Compound & Symmetry & System & Functional & Volume [Å³/atom] & experiment \\
\hline
SrPbTi2O6 & Pmm2 & - & SevenNet-0 (machine-learned potential) & 14.0 & - \\
Zn2InAl3O8 & Cm & - & PBEsol+D3(BJ) & 10.4 & - \\
monoclinic Ta5NbC6 & C2/m & +1.6% uniaxial deformation along [100] & r2SCAN & 11.3 & - \\
hexagonal lithium chloride & P6_3mc & at a pressure of 4 GPa & PBE & 18.5 & LiCl (Fm-3m) at ambient pressure: volume 17.00 Å³/atom (diffraction) \\
HfZr3O8 & P1 & -4.5% biaxial strain in the (001) plane & MACE-MPA-0+D3(BJ) (machine-learned potential) & 11.4 & - \\
orthorhombic Ag2NiSn & Pmmn & at a pressure of 5 GPa & PBE & 16.5 & - \\
tetragonal ordered Ta0.5Nb0.5Ru3 & P4/mmm & ε_biax = -0.75% in the (100) plane & PBEsol & 14.2 & - \\
TiSi2O6 & C2 & - & SevenNet-l3i5+D3(BJ) (machine-learned potential) & 14.3 & - \\
tetragonal Fe5B2P & I4/mcm & - & PBEsol & 9.3 & volume 9.70 Å³/atom (diffraction) \\
tetragonal NiIn3 & P4/mmm & - & MACE-MPA-0 (machine-learned potential) & 21.5 & - \\
rhombohedral magnesium gallate & R3m & - & PBEsol & 10.3 & - \\
rhombohedral ZrNb5N6 & R32 & ε_biax = +4.5% in the (10-10) plane & PBEsol & 11.3 & - \\
epsilon-nickel nitride & - & - & PBE & 9.9 & - \\
tetragonal Bi2TiAlO6 & P4/mmm & - & PBE & 11.8 & - \\
monoclinic ordered ZrS0.75Se0.75Te0.5 & Pm & - & LDA & 24.0 & - \\
cubic ordered CdTe0.25S0.75 & P-43m & - & PET-MAD-S 1.6+D3(BJ) (machine-learned potential) & 27.2 & - \\